First-principles data

ZrTi$_2$N in #65 by r2SCAN, from the Fermi surface -> average Drude plasma frequency 3.55 eV
Sc$_3$Cu$_2$Ga in #164 by r²SCAN -> volumetric mass density 5.23 g/cm³, E$_{hull}$ (compound itself excluded from the hull) 7 meV atom⁻¹, cohesive energy per atom 4.20 eV atom⁻¹, DOS at the Fermi level 0.73 per eV per atom
BaTl$_2$ in #194 by optB86b-vdW -> cell volume per atom 33.9 Å3/atom
Sc$_3$Te$_2$Se$_2$ in #12 by r²SCAN -> volumetric mass density 5.11 g/cm³, E$_{hull}$ (compound itself excluded from the hull) 19 meV atom⁻¹, cohesive energy per atom 4.79 eV atom⁻¹, DOS at the Fermi level 0.33 per eV per atom
Mn3(BO3)2 in Pnnm by HSE06 -> phonon mean free path at which the normalized cumulative κ$_L$ reaches 0.5 (BTE with HSE06, T = 300 K) 16.7 nm, relative weight of the four-phonon channel in the scattering of phonons that carry heat, from HSE06-based Boltzmann transport at 300 K 7.2 %
TiSn$_2$O$_4$ in #135 by r2SCAN+U -> volumetric mass density 5.36 g/cm³, E$_{hull}$ (compound itself excluded from the hull) 23 meV atom⁻¹
wurtzite CdSe in #186 by r²SCAN -> volumetric mass density 5.51 g/cm³, E$_{hull}$ (compound itself excluded from the hull) -416 meV atom⁻¹, cohesive energy per atom 2.56 eV atom⁻¹ [measured: density 5.66 g/cm³, cohesive energy 108.8 kcal/mol (atomization energy per formula unit)]
Bi$_2$MnScO$_6$ in #15 by Boltzmann equation in r2SCAN+U -> coherence fraction κ$_C$/κ$_L$ at 300 K (r2SCAN+U, BTE) 21.29 %, average phonon linewidth-to-frequency ratio at 300 K from the Boltzmann transport equation with r2SCAN+U 3.24 %
Ce$_2$ZnSb$_4$ in #115 by r²SCAN -> bulk elastic modulus 58 GPa
Ca$_2$RhIrO$_6$ in #12 by r²SCAN -> heat of formation -1.92 eV atom⁻¹
Li$_4$Ag$_4$Sn in #139 by r2SCAN+rVV10 -> volumetric mass density 6.38 g/cm³, E$_{hull}$ (compound itself excluded from the hull) 44 meV atom⁻¹, cohesive energy per atom 2.71 eV atom⁻¹, DOS at the Fermi level 0.27 per eV per atom
grattarolaite (Fe$_3$O$_3$(PO$_4$)) by Boltzmann equation in r2SCAN -> relative coherence contribution to the lattice thermal conductivity at 300 K (BTE, r2SCAN) 9.00 %, r2SCAN BTE mode-averaged phonon linewidth normalized by frequency at 300 K 2.60 %
Hf$_3$ZrN(11-1) surface in #8 by r²SCAN -> surface energy per unit area 2.11 J/m2
Al$_2$SbP in #122, pair: P Sb by PET-MAD, in a cluster expansion on structures that the potential relaxed and DFT didn't -> critical temperature for disordering predicted by a machine-learned interatomic potential's cluster expansion 470 K, temperature at which the structure becomes fully disordered in a cluster expansion trained on machine-learning potential energies 500 K, antisite fraction at 1000 K from an MLIP-based cluster expansion 50 %, E$_{ord}$ (MLIP-CE) 15 meV atom⁻¹
Sr$_3$P$_2$ in #122 by strained cells' levels (r2SCAN, without spin-orbit coupling) -> CBM deformation potential E$_{def}$ 3.6 eV
MnFeB2 in Pmc21 by PBEsol -> e-ph-limited resistivity at 300 K, minimised over current direction 40.27 uOhm cm, mean spin polarisation of the phonon-limited current -33 %, magnitude of the mean spin polarization P of the phonon-limited conductivity 33 %, maximum spin polarization of the phonon-limited current over all directions 37 %
CuGa$_2$AsTe$_2$ in #119 by r²SCAN -> r2SCAN high-frequency relative permittivity 12.34
Zn$_2$BeO$_3$(132) surface in #44 by r²SCAN -> surface energy per unit area 1.17 J/m2
Nb$_2$O$_3$ in #15 by r²SCAN -> heat of formation -2.56 eV atom⁻¹
Ba$_4$PdO$_6$ in #167 by phonons at Γ and the response to a field (r2SCAN) -> static dielectric constant ε$_s$ (AMSET input) 18.3, polar phonon effective energy ħω_eff 41 meV
BeGeAsP in #9 by r²SCAN -> shear modulus μ 64 GPa, tensile modulus 154 GPa
KSnSb in #186 by HSE06+D3 -> calculated bandgap 0.82 eV [measured: band gap 0.54 eV (powder, diffuse reflectance)]
Mo$_3$Mn$_3$B$_4$ in #38 by r²SCAN (remark: the magnetic order is undecided) -> net magnetization 0.00 μB per atom
Lu$_2$Mo$_4$O$_{15}$ in #14 by r²SCAN -> net magnetization 0.00 μB per atom
Pt5B2 in C2/c by r²SCAN -> ratio of the two largest principal plasma energies (smaller/larger) 0.94, solar absorptance α$_s$ (flat surface) 41 %, daylight transmittance at a film thickness of 10 nm 30 %, −ε′/ε″ (633 nm) 0.141, reflectivity at 633 nm 54 %, polarization contrast in reflectance at 633 nm 9 points
NiHfBr$_6$ in #163 by r2SCAN+U -> net magnetization 0.00 μB per atom
MgZnS2 in P-4m2, temperature: 300, mass of: Mg, mass: 65.4 by Boltzmann equation in r2SCAN, with Mg's mass set to 65.4 -> directionally averaged κ$_L$ at 300 K from the r2SCAN phonon BTE with one element's mass altered 26.71 W/mK, r2SCAN Boltzmann-transport lattice thermal conductivity κ$_l$ along the best-conducting direction at 300 K after mass substitution on one element 27.67 W/mK, r2SCAN BTE phonon thermal conductivity κ$_{ph}$ in the direction of poorest heat conduction at 300 K, with one element assigned a different mass 24.78 W/mK, ratio of maximum to minimum directional lattice thermal conductivity at 300 K from the Boltzmann transport equation with r2SCAN and an altered atomic mass for one element 1.12, direction-averaged κ$_L$ at 300 K without isotope scattering (r2SCAN phonon BTE, modified atomic mass for one element) 29.00 W/mK, mean phonon Γ/ω at 300 K (r2SCAN BTE, atomic mass of one species altered) 1.63 %
Zr$_2$Se$_3$S$_3$ in #6 by r²SCAN -> r2SCAN high-frequency relative permittivity 8.56
BaSr$_3$Ti$_4$O$_{12}$ in #123, gap: own, wavelength: 589, thickness: 500 by r²SCAN -> calculated absorption onset relative to the band gap 0.33 eV, calculated Kane energy E$_P$ of the lowest direct interband transition 0.00 eV, RI at 589 nm 2.38, birefringence at a wavelength of 589 nm 0.002
Y$_4$Se$_3$S in #139 by r²SCAN -> spin polarization of the current (negative for minority spin) 0.00 %, smallest principal plasma frequency 4.50 eV, largest principal plasma frequency 6.19 eV, resistivity–mean free path product 12.6 10⁻¹⁶ Ω m², ρλ along the best axis 11.0 10⁻¹⁶ Ω m², ρ × λ (worst-case axis) 17.7 10⁻¹⁶ Ω m²
half-Heusler TaRuSb by r²SCAN -> r2SCAN high-frequency relative permittivity 17.63
Ag$_2$MgGeO$_4$ in #31 by r²SCAN -> heat of formation -1.47 eV atom⁻¹